Calculations on Au substituting for Fe in a sheet of FeS (25% Au) with PBEsol yield a density of states N(E) averaged over approximately EF ± 0.4 eV of 0.776 states/eV per atom.

Calculations on a Ni-on-Rh substitution in Al2CoRh (space group P4/mmm) (1/8 substitution) with PBE yield a density of states N(E) averaged over approximately EF ± 0.4 eV of 0.425 states/eV per atom, a spin polarization near the Fermi level of 10.73 % and a maximum spin magnetic moment on a single atom of 0.279 μ_B.

Calculations on the (111) surface of IrSi2 (space group Fm-3m) (16.4 Å thick) with r²SCAN yield a surface energy per unit area of 1.1 J/m2.

With PET-MAD-S 1.6 (machine-learned potential), we obtain for In4ScAlAs4N2 (space group P3m1) a compression modulus of 73 GPa.

With SevenNet-0 (machine-learned potential), we obtain for NiSb2Sn (space group R3m) a compression modulus of 50 GPa.

With PBEsol, we obtain for the (11-20) surface of ClGePSn (space group R3m) (5.9 Å thick) an IP of 4.8 eV.

With PBE+D3(BJ), we obtain for neutral interstitial Cu in t-Se (27-atom host supercell) a greatest distance moved by any host atom of 0.789 Å.

Calculations on Mg4I5Br3 (space group Cm) with r2SCAN+D3(BJ) yield a heat of formation of -1.6 eV atom⁻¹.

With PBE, we obtain for the (100) surface of AsNb (space group I4_1md) (6.9 Å thick) a surface energy per unit area of 2.1 J/m2.

Calculations on B2 AgMg (space group Pm-3m) with revTPSS (remark: doubtful: the average over energy may be far from the value at the Fermi level itself, and can even change the other way) yield a density of states N(E) averaged over approximately EF ± 0.4 eV of 0.292 states/eV per atom.

With LDA, we obtain for a neutral In interstitial in AsGaInP (space group R3m) (28-atom cell, chemical potentials of the pure elements) (remark: doubtful) an E_form of 2.0 eV.

When GeS (orthorhombic (GeS-type, Pnma)) is measured, the ionisation energy is 5.7 eV (photoemission). With LDA, we obtain for an ultrathin sheet of alpha-GeS (1L nanosheet) an IP of 5.1 eV.

Calculations on L1₁-ordered CuPt with PBE yield a density of states N(E) averaged over approximately EF ± 0.4 eV of 0.500 states/eV per atom.

Calculations on the (100) surface of Nb2O6PbSr (space group I-42m) (5.7 Å thick) with PBE yield a calculated VBM–CBM gap of 0.0 eV.

Calculations on I substituting for Se (site 1 of 3) in a sheet of As2Se3 (16.7% I) with PBEsol (remark: doubtful) yield a total magnetization of the cell of 0.333 μ_B and a maximum spin magnetic moment on a single atom of 0.085 μ_B.

With PET-OMat-S (machine-learned potential), we obtain for the (110) surface of ClCsITl (space group P4mm) (10.6 Å thick) a surface energy per unit area of 0.1 J/m2.